DFT results

When Zn2STe (P3m1) is calculated with rSCAN, the average volume per atom is 23.9 Å³ per atom.
When cubic LiI (Fm-3m) is calculated with DFT (LDA), the calculated energy band gap is 4.28 eV. Experiment gives it a band gap of 6.1 eV (NaCl structure).
When cubic ZnGa2O4 (Fd-3m) (keeping the ZnAl2O4 lattice) is calculated with DFT-PBEsol, the mean distance to the closest neighbouring atom is 1.912 Å and the Ga-site bond length averaged over the 6 nearest neighbours is 1.944 Å.
We ran DFT-PBEsol on trigonal TiTaN (P3m1) and found that its lowest optical phonon frequency at Γ (imaginary shown as negative) is 165.2 cm⁻¹, its phonon resistivity ρ_ph perpendicular to c at T = 300 K is 24.75 μΩ cm, its c-axis electron-phonon resistivity at 300 K is 15.70 μΩ cm, its e-ph coupling constant is 0.200 and its electron MFP at 300 K is 12.22 nm.
We ran rSCAN on CuAu-ordered In0.5Ga0.5P (biaxially strained by +1% in the (001) plane) and found that its electron band mass is 0.10 m_0. As measured, In0.5Ga0.5P (alloy, F-43m) has an electron mass of 0.092 m_e (film, optically detected cyclotron resonance).
We ran DFT (LDA) on tetragonal RbN3 (P4/mmm) (remark: without LO-TO splitting) and found that its highest Γ-point phonon frequency is 2175 cm⁻¹. In experiments on RbN3 (I4/mcm), the highest zone-centre phonon is 2008 cm⁻¹ (infrared).
When cubic perovskite KTaO3 (biaxially strained by +1.5% in the (001) plane) is calculated with DFT-PBEsol, the strain energy is 8.181 meV per atom and the average of the two in-plane principal stresses (tension taken as positive) is 6.958 GPa.
When AuGa2 (Fm-3m) (on the lattice of AuAl2) is calculated with DFT-r2SCAN, the density of states within about 0.2 eV of the Fermi energy is 0.275 states/eV per atom, the average v_F is 11.69 10⁵ m/s, the orientationally averaged unscreened plasma frequency is 7.808 eV and the direction-averaged ρλ is 11.04 10⁻¹⁶ Ω m².
We ran DFT-PBEsol on cubic Li4Mg3ZnAs4 (P-43m) (remark: doubtful) and found that its ε(0) is 14.2.
When CsCl-type TiRu (biaxially strained by -0.5% in the (001) plane) is calculated with DFT-PBEsol, the average volume per atom is 14.0 Å³ per atom. Measurements on unstrained TiRu (Pm-3m) find a volume of 14.47 Å³/atom (diffraction).
We ran TASK on tetragonal Ca2ZnP2 (I4/mmm) and found that its hole effective mass (harmonic mean over directions) is 0.461 m_0.
We ran DFT-PBE on inverse perovskite La3InN and found that its density of states within about 0.4 eV of the Fermi energy is 0.573 states/eV per atom.
We ran DFT-r2SCAN on orthorhombic Si2CSn (Fmm2) (uniaxial [001] strain of +2%) and found that its a-axis lattice constant is 3.665 Å, its b lattice parameter is 8.899 Å, its lattice constant c is 9.251 Å, its theoretical density is 4.114 g/cm^3, its mean distance to the closest neighbouring atom is 2.000 Å and its distance from carbon to the closest atom in its first coordination shell is 1.922 Å.
We ran DFT-PBEsol on rhombohedral MgSiS3 (R-3) and found that its ΔE_f is -0.90 eV/atom.
We ran PET-MAD-S 1.6 (machine-learned potential) on tetragonal CaC2 (I4/mmm) (under 10 GPa) and found that its average volume per atom is 14.0 Å³ per atom. Experiment gives CaC2 (P-1) at ambient pressure a volume of 16.32 Å³/atom (diffraction).
We ran DFT-PBEsol on TiTaB2 (P4/mmm) (on the lattice of TiTaC2) and found that its phonon resistivity ρ_ph perpendicular to c at T = 300 K is 4.593 μΩ cm, its c-axis electron-phonon resistivity at 300 K is 4.323 μΩ cm, its e-ph coupling constant is 0.247 and its electron MFP at 300 K is 20.69 nm.
We ran DFT-PBEsol on rhombohedral ordered In0.5Al0.5N (R3m) (biaxially strained by -3% in the (0001) plane) and found that its hole effective mass (harmonic mean over directions) is 0.340 m_0, its VRH shear modulus G is 74.99 GPa, its E_Hill is 198.9 GPa, its C11 is 315.3 GPa and its C12 is 133.8 GPa.
When rhombohedral Al2S3 (R-3c) is calculated with DFT-PBEsol, the hole effective mass (harmonic mean over directions) is 0.656 m_0, the VRH shear modulus G is 56.18 GPa, the E_Hill is 142.6 GPa, the C11 is 183.3 GPa and the C12 is 70.39 GPa.
We ran DFT-PBEsol on trigonal CaMg2As2 (P-3m1) (+1.5% biaxial strain parallel to (0001), zero out-of-plane strain) and found that its mean distance to the closest neighbouring atom is 2.754 Å, its distance from arsenic to the closest atom in its first coordination shell is 2.673 Å and its maximum first-shell As–neighbour separation r_max is 3.081 Å.
When MgZnS2 (P-4m2) is calculated with DFT (LDA), the bulk modulus B is 73 GPa.
When zinc-blende BP (biaxially strained by +1.5% in the (001) plane) is calculated with DFT-PBEsol, the average volume per atom is 11.8 Å³ per atom. When unstrained BP (F-43m) is measured, the volume is 11.68 Å³/atom (diffraction).
When rhombohedral CaCN2 (R-3m) (under 2 GPa) is calculated with DFT-r2SCAN, the electron band mass is 0.59 m_0.
When Ti3Pt (Pm-3n) is calculated with DFT-PBE, the density of states within about 0.2 eV of the Fermi energy is 1.193 states/eV per atom.
We ran DFT-r2SCAN on trigonal InAuPdSb (P3m1) and found that its lowest optical phonon frequency at Γ (imaginary shown as negative) is 68.97 cm⁻¹.
When tetragonal Na2PtH4 (I4/mmm) (biaxially strained by -1% in the (001) plane) is calculated with DFT-r2SCAN, the strain energy is 0.524 meV per atom and the average of the two in-plane principal stresses (tension taken as positive) is -0.671 GPa.
We ran DFT-PBEsol on SnGe (F-43m) (-0.8% biaxial strain in the (001) plane) and found that its aggregate compressional wave velocity V_P is 4.143 km s⁻¹, its S-wave velocity of the polycrystalline material is 2.345 km s⁻¹ and its elastic Debye temperature θ_D is 254.9 K.
When argutite (GeO2) (biaxially strained by +3% in the (001) plane) is calculated with DFT-PBEsol, the average volume per atom is 9.8 Å³ per atom. Measurements on unstrained GeO2 (P42/mnm) find a volume of 9.20 Å³/atom (diffraction).
When rhombohedral ordered Hg0.5Cd0.5S (R3m) is calculated with PET-OMAD-S (machine-learned potential) (remark: without LO-TO splitting), the highest Γ-point phonon frequency is 290 cm⁻¹.
We ran PET-OMAD-S (machine-learned potential) on trigonal NbRu3Al2 (P-3m1) and found that its lowest optical phonon frequency at Γ (imaginary shown as negative) is 174.7 cm⁻¹.
We ran DFT-PBEsol on alpha-Ti (P63/mmc) and found that its density of states within about 0.2 eV of the Fermi energy is 1.056 states/eV per atom, its average v_F is 2.618 10⁵ m/s, its VRH shear modulus G is 45.18 GPa, its E_Hill is 120.4 GPa, its C11 is 179.4 GPa and its C12 is 92.91 GPa. In the lab, it shows a shear modulus of 44.8 GPa (99.0% Ti), a Young's modulus of 115.7 GPa (293 K), a C11 of 162.4 GPa (α, hexagonal close-packed, single crystal, 298 K, adiabatic) and a C12 of 90 GPa (single crystal).
We ran DFT-r2SCAN on zinc-blende GaP (F-43m) and found that its calculated energy band gap is 1.91 eV. Experimentally, it has a band gap of 2.26 eV (300 K).
We ran PBE0 on trigonal B2NP (P3m1) (biaxially strained by +1.5% in the (0001) plane) and found that its calculated energy band gap is 2.18 eV.